First-principles data

Cd4SnTe5 (No. 166) was studied in GGA-PBEsol, where its calculated band gap equals 0.00 eV.
Within LDA, ordered HgS0.5Te0.5 (No. 115) ((001) biaxial strain, ε = +2%) is found to have a calculated band gap of 0.00 eV.
Within HSE, BaS2 (barium disulfide) (No. 140) (under biaxial strain of +1.5% in the (001) plane, other dimensions fixed) is found to have a calculated band gap of 2.37 eV. When BaS2 (C2/c) is measured, the band gap is 2.72 eV (nanostructure, diffuse reflectance).
Within HISS, SiO2 (silica) (No. 5) ((010) biaxial strain, ε = -2.4%) is found to have a calculated band gap of 8.57 eV. As measured, unstrained SiO2 (amorphous, fused silica) has a band gap of 9.0 eV (298 K).
Within B3PW91, SiSn (P-6m2) (+1.6% biaxial strain in the (0001) plane, other dimensions held) is found to have a calculated band gap of 0.83 eV.
Within r2SCAN+rVV10, ordered Cd0.2Hg0.8S0.4Se0.6 (No. 160) is found to have a calculated band gap of 0.00 eV.
InRh2Ti (No. 225) was studied in TM, where its calculated band gap equals 0.00 eV.
Within DSH, ordered AlSI0.5Br0.5 (No. 8) (strained +2.4% in shear between [010] and [100]) is found to have a calculated band gap of 4.04 eV.
Mg3NiO4 (Pm-3m) was studied in LDA, where its calculated band gap equals 0.67 eV.
Within PBEsol+DMFT, TiN (titanium nitride) (No. 189) is found to have a calculated band gap of 0.00 eV. Experimentally, TiN (phase not stated) has a band gap of 0 eV (metallic, no gap).
Cd2PbS3 (No. 44) was studied in HSE, where its calculated band gap equals 2.53 eV.
C2SiTi (No. 160) was studied in LAK, where its calculated band gap equals 1.73 eV.
Within r2SCANh, CuO4P (No. 82) is found to have a calculated band gap of 1.25 eV.
Within M06-2X, AlB2N3 (P3m1) (-0.5% uniaxial strain along [11-20]) is found to have a calculated band gap of 7.24 eV.
Within HSE, InAgSn8 (C222) is found to have a calculated band gap of 0.00 eV.
Within HSE, BaCuInSn2 (No. 44) is found to have a calculated band gap of 0.00 eV.
LaPtGe (P63/mmc) was studied in HSE03+SOC, where its calculated band gap equals 0.00 eV. Measurements on LaPtGe (tI12 (LaPtSi type), I41md) find a band gap of 0 eV (a metal, no gap).
Within HSE, AuNa2O4P (No. 121) (in the Na2AgPO4 lattice) is found to have a calculated band gap of 1.98 eV.
Au2Tl2I3Br5 (P1) (-1.5% biaxial strain in the (001) plane) was studied in SCAN+rVV10, where its calculated band gap equals 0.62 eV.
Within MN15-L, inverse perovskite InLa3O (+1.5% uniaxial strain parallel to [110]) is found to have a calculated band gap of 0.00 eV. Experimentally, unstrained InLa3O (perovskite, Pm-3m) has a band gap of 0 eV (a metal, no gap).
Li2S4SiSr (No. 121) was studied in HSE, where its calculated band gap equals 3.80 eV. In experiments on it, the band gap is 3.94 eV (tetragonal).
ordered Sn0.4Ge0.6Se0.2Te0.8 (No. 160) was studied in revPBE0+SOC, where its calculated band gap equals 0.91 eV.
Within LDA+SOC, CN3Ti4 (No. 65) is found to have a calculated band gap of 0.00 eV.
Within SCAN, Ca2Rh (I4/mmm) is found to have a calculated band gap of 0.00 eV.
PtSSe (No. 156) was studied in rev-vdW-DF2, where its calculated band gap equals 0.00 eV.
Within RS-DDH, In2S4Te (No. 12) (under biaxial strain of -2.25% in the (001) plane, other dimensions fixed) is found to have a calculated band gap of 1.87 eV.
Within r²SCAN, GaGeK (No. 194) is found to have a calculated band gap of 0.43 eV.
tetragonal PTO (-2% uniaxial strain parallel to [100]) was studied in mBEEF, where its calculated band gap equals 2.41 eV.
Within AK13, BeP2Sb2Si2Zn (No. 5) is found to have a calculated band gap of 1.19 eV.
Al2BP3 (P3m1) (+1% uniaxial strain along [0001]) was studied in GW (G0W0 from HSE06), where its calculated band gap equals 2.00 eV.
Within HSE, CuInTe2 (copper indium telluride) (No. 122) (strained +3.6% in shear between [110] and [001]) is found to have a calculated band gap of 0.95 eV. As measured, unstrained CuInTe2 (I-42d) has a band gap of 1.0 eV.
BaLa (No. 65) was studied in HSE, where its calculated band gap equals 0.00 eV.